SnAsGe2 (Pmm2, no. 25) by PET-OMat-S (machine-learned potential) → bulk modulus B 62 GPa
MnFePd6 (Fm-3m) by PBE → bulk modulus B 161 GPa
Sn3Ge3P8 (R-3m) by PBE → bulk modulus B 66 GPa
In6N5P (P3m1, no. 156) by GFN1-xTB (tight binding) → bulk modulus B 71 GPa
rhombohedral Sb2Se3 (R-3m, no. 166) by LDA → bulk modulus B 49 GPa [experiment: Sb2Se3 (Pnma): bulk modulus 30 GPa (powder, pressure-volume equation of state)]
Ti7CN6 (R-3m) by PET-OMat-S (machine-learned potential) → bulk modulus B 270 GPa
fcc Zr by SevenNet-0 (machine-learned potential) → bulk modulus B 90 GPa [experiment: Zr (P63/mmc): bulk modulus 93.1 GPa (298 K, ultrasonic sound velocities)]
Al4P2AsSb (Pmm2, no. 25) by SevenNet-l3i5 (machine-learned potential) → bulk modulus B 64 GPa
NbHf2MoC4 (Cmm2) by MACE-MPA-0 (machine-learned potential) → bulk modulus B 276 GPa
NaBaTiBiO6 (F-43m) by MACE-MPA-0 (machine-learned potential) → bulk modulus B 127 GPa
SnSi2C3 (I-4m2, no. 119) by LDA → bulk modulus B 198 GPa
GaBP2 (R3m, no. 160) by PET-OMat-S (machine-learned potential) → bulk modulus B 104 GPa